Computed values

Compound & Symmetry & System & measured & Functional & Remark & Result \\
\hline
perovskite-type RbNbO3 & Amm2 & - & - & r2SCAN & doubtful: it includes the strain energy of another functional's geometry & formation energy -2.7 eV atom⁻¹ \\
cubic ZnS & - & - & formation enthalpy -205.98 kJ/mol (298 K, more stable of two crystalline forms) & PBE & doubtful: it includes the strain energy of another functional's geometry & formation energy -0.8 eV atom⁻¹ \\
hexagonal Zr4Al3 & P6/mmm, no. 191 & biaxial ε_∥ = +2.4%, (0001) plane & - & PBE & - & DOS near E_F (about ±0.2 eV) 0.497 states/eV per atom; ΔE vs. the undeformed cell 14.94 meV per atom; average in-plane stress (tensile positive) 5.083 GPa \\
TiVGe4 & F222 & - & - & PBE & without LO-TO splitting & highest Γ-point phonon frequency 311 cm-1 \\
tetragonal In2GaPAs2 & P-4m2, no. 115 & biaxial ε_∥ = +2%, (001) plane & - & PBEsol & - & unit cell dimension a 4.228 Å; c-axis length 17.33 Å; D_calc 5.148 g/cc; average nearest-neighbor distance 2.533 Å; minimum first-shell distance around Ga 2.446 Å; largest Ga–ligand distance in the first coordination shell 2.496 Å \\
BaMoSe4 & I41/a & - & - & WC & - & V/N 31 Å³ per atom \\
trigonal TaCo4Al & P-3m1, no. 164 & AFM, alternating (11-20) planes & - & PBEsol & doubtful: the cell isn't fully relaxed & magnetization M 0.3 μB/atom \\
CdCl2 & - & 2D form & - & PBE & - & average two-dimensional elastic modulus E_2D 24.07 N/m \\
In5P2As3 & Imm2 & - & - & PET-MAD-S 1.6+D3(BJ) (machine-learned potential) & without LO-TO splitting & highest Γ-point phonon frequency 326 cm-1 \\
hexagonal InGaS2 & P63mc, no. 186 & - & - & PBE+D3(BJ) & doubtful & mean high-frequency relative permittivity 6.829 \\
tetragonal Ag5Cl4Br & I4/mmm, no. 139 & - & - & PET-OMat-S (machine-learned potential) & - & bulk modulus K 41 GPa \\
orthorhombic YNiC2 & Amm2, no. 38 & - & - & PBE & - & formation energy -0.4 eV atom⁻¹ \\
monoclinic NaFeSn2O6 & C2/c, no. 15 & non-spin-polarized & - & PW91+U & - & theoretical band gap 0.0 eV \\
cubic FeIrPt2 & Fm-3m, no. 225 & - & - & PBE & - & magnetization M 0.8 μB/atom \\
Ca2ScNbO6 & I4/m & - & - & PBE & doubtful & electron band mass 1.00 m_e \\
fluorite-type BaCl2 & - & - & volume 32.95 Å³/atom (diffraction) & PBE & - & V/N 33 Å³ per atom \\